{"formula": "MoFeB2", "sg": "I4_1md, No. 109", "xc": "PBEsol", "density of states within about 0.2 eV of the Fermi level [states/eV per atom]": 0.450, "spin polarisation near the Fermi level [%]": -30.04, "largest spin moment on one atom [μB]": 1.751}
{"formula": "ZrSSe", "sg": "P6_3mc, No. 186", "case": "on the lattice of MoSSe", "xc": "rev-vdW-DF2", "density of states within about 0.2 eV of the Fermi level [states/eV per atom]": 0.727}
{"formula": "SrHfO3", "sg": "P6_3/mmc, No. 194", "case": "on the lattice of SrTiO3", "xc": "PBEsol", "remark": "doubtful", "hole mass (harmonic mean over directions) [m_e]": 1.062}
{"formula": "NiPt", "sg": "P-6m2", "xc": "LAK", "density of states within about 0.2 eV of the Fermi level [states/eV per atom]": 0.844, "mean Fermi velocity [10⁵ m/s]": 3.863, "spin polarisation near the Fermi level [%]": -64.97, "largest spin moment on one atom [μB]": 1.014, "experimental value": "Ni0.5Pt0.5 (alloy, Fm-3m): ordered moment = 0.28 μB (for Ni, magnetic diffuse neutron scattering)"}